DFT results

With PBE+D3(BJ), we obtain for Se substituting for Te in Sn2S3Te (space group P3m1) (1 in 4) a lattice constant a of 3.730 Å, a lattice constant c of 12.05 Å, a mean distance from the doped site to its 3 nearest neighbours of 2.695 Å and a change in volume per atom of -0.833 %.

With DFT-LDA, we obtain for ordered Zr$_{0.5}$Ti$_{0.5}$N (space group P4/mmm) a lattice constant a of 3.090 Å, a lattice constant c of 4.365 Å, a density of 6.659 g/cm³, a mean distance to the nearest neighbour of 2.183 Å and a shortest distance between two atoms of 2.183 Å.

Calculations on InGaAl4N6 (space group P3m1) with GGA-PBE yield a lattice constant a of 3.209 Å and a lattice constant c of 15.70 Å.

Calculations on Bi$_2$Sb$_4$Se$_6$Te$_3$ (space group C2/m) with PBE+D3(BJ) yield a lattice constant a of 21.57 Å, a lattice constant b of 4.147 Å, a lattice constant c of 10.72 Å, a density of 6.820 g/cm³, a mean distance to the nearest neighbour of 2.876 Å and a β of the conventional cell of 116.6 °.

Calculations on BaTiGe (space group P4/nmm) (-1.6% biaxial strain in the (001) plane) with GGA-PBE yield a lattice constant a of 4.244 Å and a lattice constant c of 10.53 Å.

Calculations on ScGaAl$_2$N$_4$ (space group Pm) with r²SCAN yield a lattice constant a of 5.151 Å, a lattice constant b of 3.220 Å and a lattice constant c of 5.597 Å.

Calculations on ordered Ga$_{1.5}$Al$_{0.5}$O$_3$ (space group Cm) with GGA-PBEsol yield a lattice constant a of 12.15 Å, a lattice constant b of 3.006 Å and a lattice constant c of 5.775 Å.

With GGA-PBEsol, we obtain for In2GaAlO6 (space group Cm) a lattice constant a of 12.13 Å, a lattice constant b of 3.127 Å and a lattice constant c of 6.399 Å.

Experiment gives LiMoO2 (R-3m) a = 2.866, c = 15.474 Å (neutron powder diffraction). Calculations on layered LiMoO$_2$ (space group R-3m) with GGA-PBEsol yield a lattice constant a of 2.758 Å, a lattice constant c of 16.01 Å, a density of 6.374 g/cm³, a mean distance to the nearest neighbour of 2.062 Å and a shortest distance between two atoms of 2.046 Å.

Calculations on substitutional Cd on the Ga site in ordered Al$_{0.25}$Ga$_{0.75}$Sb (space group P-43m) (1 out of 12) with r²SCAN yield a lattice constant a of 6.167 Å, a mean distance from the doped site to its 4 nearest neighbours of 2.768 Å and a change in volume per atom of 0.935 %.

Calculations on substitutional Rb on the K site in perovskite KMgH$_3$ (1 out of 8) with r²SCAN yield a lattice constant a of 3.999 Å, a mean distance from the doped site to its 12 nearest neighbours of 2.855 Å and a change in volume per atom of 1.073 %.

Calculations on Li$_2$TaNbO$_6$ (space group R-3) with GGA-PBEsol yield a lattice constant a of 5.162 Å, a lattice constant c of 13.72 Å, a density of 6.037 g/cm³, a mean distance to the nearest neighbour of 1.982 Å and a shortest distance between two atoms of 1.980 Å.